DFT results

Task: estimate the HSE06 hybrid DFT result for Sn2GeSi5 [Cmm2].
Answer: calculated direct band gap 0.698 eV

Task: estimate the HSE06 hybrid DFT result for BST50 [No. 6] (under uniaxial strain of -1.5% in the [100] direction).
Answer: calculated direct band gap 3.984 eV
In the lab, BaSrTi2O6 (alloy, Pm-3m) shows a smallest direct gap of 3.96 eV (film, optical transmittance).

Task: estimate the HSE06@PBE result for aluminum gallium nitride (AlGaN2) [No. 123] (under uniaxial strain of +0.5% in the [110] direction).
Answer: calculated direct band gap 3.375 eV

Task: estimate the HSE06@PBE result for monoclinic sodium hydroxide.
Answer: calculated direct band gap 4.858 eV

Q: What does HSE06 hybrid DFT give for Sn3Si5 [P-43m]?
A: The calculated direct band gap is 1.143 eV.

Q: What does r2SCANh give for Al4PAs3 [Pmm2]?
A: The calculated direct band gap is 2.247 eV.

Task: estimate the optB88-vdW result for berlinite aluminum phosphate [No. 152] (+3.6% [1-100]/[11-20] shear strain).
Answer: calculated direct band gap 5.660 eV

Q: What does DFT (PBE) give for scandium indium nitride (ScInN2) [No. 8]?
A: The calculated direct band gap is 1.488 eV.

Q: What does r2SCAN meta-GGA give for rubidium lithium niobium oxide (RbLiNb2O6) [No. 146] (at the lattice parameters of KLiNb2O6)?
A: The calculated direct band gap is 4.440 eV.

Task: estimate the DFT (PBE) result for gallium aluminum phosphide (GaAl4P5) [No. 44] (under uniaxial strain of +1% in the [010] direction).
Answer: calculated direct band gap 1.620 eV

Q: What does DFT-LDA give for yttrium indium gallium oxide (Y2InGaO6) [No. 146] (external pressure of 16 GPa)?
A: The calculated direct band gap is 3.296 eV.

Q: What does HSE06@PBE give for lead calcium tin oxide (PbCaSn2O6) [No. 123]?
A: The calculated direct band gap is 3.901 eV.